Pt8Ge3Si5 (Cm), neutral Ge-on-Pt antisite (site 5 of 6), 32-atom cell, from the pure elements by PET-OMAD-S (machine-learned potential) => formation energy 2.6 eV
β-Ga2O3(100) surface (C2/m), 11.9-Å-thick slab by PBE+D4 => calculated smallest direct gap 2.256 eV; vs experimental value: bulk Ga2O3 (β, C2/m): smallest direct gap = 4.9 eV (ARPES)
Cu3TaSe2S2 (Cmm2) by GGA-PBEsol => mean distance from Se to its 4 nearest neighbours 2.448 Å
Al5GaAs6 (P31m) by AM05 => calculated smallest direct gap 1.442 eV
CuAl2-type Zr2Rh, point defect Au_Rh, 1 out of 8 by DFT-LDA (remark: doubtful: it includes the strain energy of another functional's geometry) => substitution energy 0.3 eV
cubic BaMoO3, neutral point defect V_Ba, supercell size: 40 atoms, reference: pure elements by DFT-LDA (remark: doubtful: it includes the strain energy of another functional's geometry) => formation energy 4.4 eV
AlSb (F-43m), (110) surface, 13.1 Å film by GGA-PBE (remark: doubtful: it includes the strain energy of another functional's geometry) => surface energy 0.6 J/m²
ThOS (P4/nmm) by r²SCAN => volume 18 Å³ per atom; vs experimental value: volume = 17.66 Å³/atom (diffraction)
monoclinic NaOH(010) surface (P21/m), 10.1-Å-thick slab by GGA-PBEsol => electron affinity 1.4 eV
Si(111) surface, 12.6 Å thick hydrogen-passivated film by GGA-PBE => ionization energy 4.8 eV
NbAs2 (C2/m), (100) surface, 4.1 Å film by GGA-PBE => work function 5.0 eV
Zn4S3Se (P3m1) by HSE => calculated smallest direct gap 2.821 eV
CuInSSe (R3m), (11-20) surface, 8.0 Å film by GGA-PBE => electron affinity 4.4 eV
CdSnS2 (R3m), sheet, 2 layers by PBE+D3(BJ) => mean distance to the nearest neighbour 2.551 Å, height between the outermost atoms 12.44 Å, mean spacing of the layers 7.599 Å
Sc2TaNbO8 (Cmmm) by GGA-PBE => lattice constant a 6.704 Å, lattice constant b 6.925 Å, lattice constant c 6.268 Å, density 5.612 g/cm³, mean distance to the nearest neighbour 2.007 Å, shortest distance between two atoms 1.965 Å
ScInN2 (C2/m), (010) surface, 8.1 Å film by r²SCAN => electron affinity 4.1 eV
GaP, film with its surfaces parallel to the (10-10) planes, around 10 Å in thickness by rSCAN => electron affinity 3.9 eV
In4GaAs5(100) surface (Imm2), 8.6-Å-thick slab by HSE => calculated smallest direct gap 1.424 eV; vs experimental value: In0.8Ga0.2As (alloy, zinc blende, F-43m): band gap = 0.52 eV (film, 300 K, photoluminescence)
Cd2SeTe (P3m1), As substituting for Te, 1 in 9 by PBE+D3(BJ) (remark: doubtful: it includes the strain energy of another functional's geometry) => substitution energy 1.3 eV
GaAlP2 (R3m), (11-20) surface, 7.7 Å film by GGA-PBE => ionization energy 5.7 eV
L10 MnGa (P4/mmm), (110) surface, 11.3 Å film by PW91 => density of states within about 0.2 eV of the Fermi level 0.604 states/eV per atom, spin polarisation near the Fermi level 4.51 %, largest spin moment on one atom 2.697 μB
brucite-type H2NiO2, point defect N_O, 5.56% N doping, +0.75% biaxial strain in the (0001) plane by rev-vdW-DF2 => lattice constant a 3.166 Å, lattice constant c 4.433 Å, mean distance from the doped site to its nearest neighbour 1.033 Å, change in volume per atom 0.371 %
TiSiO4 (Cmmm), (010) surface, 9.5 Å film by GGA-PBE => electron affinity 6.7 eV
ScInGa2O6 (R3) by GGA-PBEsol (remark: doubtful) => hole mass (harmonic mean over directions) 1.905 m_e
NaLi2H3 (P-3m1), point defect Ca_Na, 1 out of 9 by GGA-PBEsol => lattice constant a 3.069 Å, lattice constant c 7.444 Å, mean distance from the doped site to its 6 nearest neighbours 2.273 Å, change in volume per atom 2.221 %
GeSi3 (P3m1), point defect P_Si (site 5 of 9), 1 out of 27 by GGA-PBE (remark: doubtful) => net spin moment of the cell 0.108 μB, largest spin moment on one atom 0.007 μB
MnP2GeSe6 (C2), 2D form, 1-layer slab by rev-vdW-DF2 => magnetic moment 0.5 μB per atom
La4Y2O9(001) surface (C2/m), 8.8-Å-thick slab by GGA-PBE => surface energy 0.5 J/m²
m-HfO2(010) surface, 10.4-Å-thick slab by SevenNet-l3i5+D3(BJ) (machine-learned potential) => surface energy 2.6 J/m²
Hf3ZrC2N2 (Pmm2), neutral N vacancy (next to 6 Hf), 32-atom cell, from the pure elements by vdW-DF-cx (remark: doubtful: it includes the strain energy of another functional's geometry) => formation energy 4.3 eV
GaAl4P3Sb2(11-20) surface (R3m), 8.1-Å-thick slab by GGA-PBE (remark: doubtful: it includes the strain energy of another functional's geometry) => surface energy 0.5 J/m²
rh-In2O3(0001) surface, 7.3-Å-thick slab by HSE06@PBE => electron affinity 4.9 eV; vs experimental value: In2O3 (Ia-3): electron affinity = 4.5 eV